Simulation summary

formula & symmetry & system & functional & remark & electron affinity [eV] & lab value \\
\hline
rock-salt RbCl & Fm-3m & (001) surface, 13.4 Å film & DFT-r2SCAN & - & 0.83 & RbCl (Fm-3m): electron affinity 0.5 eV (film, photoelectric yield with synchrotron radiation) \\
TiCoBi & F-43m & (110) surface, 4.2 Å film & DFT (LDA) & - & 4.32 & - \\
AlBSb2 & R3m & (11-20) surface, 8.0 Å film & r2SCAN+rVV10 & - & 4.40 & - \\
indium monosulfide (InS) & #160 & sheet, 2 layers & revPBE+D3(BJ) & - & 4.77 & - \\
Ga2SeS & - & sheet & DFT-PBEsol & doubtful & 3.84 & - \\
potassium chloride (KCl) & - & (110) film, about 8 Å thick & DFT-PBE & - & 1.40 & - \\
ilmenite nickel titanate(0001) surface & - & 13.6 Å film & DFT-r2SCAN & not the ground state & 6.87 & - \\
BiSbSeTe₂ & #10 & sheet, 2 layers & optB88-vdW & - & 4.69 & - \\
ε-indium monoselenide & - & sheet, 3 layers & rSCAN & - & 4.61 & InSe (layered, R3m): electron affinity 4.45 eV (few layers) \\
beryllium oxide (BeO) & #136 & (001) surface, 9.4 Å film & PBE+D3 & - & 1.51 & BeO (P63mc): electron affinity 1.5 eV \\
HfTiAs₂Br₂ & #6 & sheet, 2 layers & DFT-r2SCAN & doubtful & 3.74 & - \\
Sb₂Se₂Te & #160 & sheet, 1 layer & vdW-DF-cx & doubtful & 4.85 & - \\
ordered Mg₀.₅Cd₀.₅S(11-20) surface & #166 & 11.4 Å film & DFT-r2SCAN & - & 4.03 & - \\
ordered Hf₀.₅Zr₀.₅O₂(100) surface & #4 & 15.1 Å film & DFT-PBEsol & - & 3.79 & - \\
orthorhombic GeS & Pnma & sheet, 4 layers & DFT (LDA) & - & 3.89 & GeS (Pnma): electron affinity 4.11 eV (photoemission ionisation energy minus band gap) \\
hafnium oxide (HfO₂) & #61 & (001) surface, 5.1 Å film & DFT-PBE & - & 4.06 & HfO2 (phase not stated): electron affinity 2.7 eV \\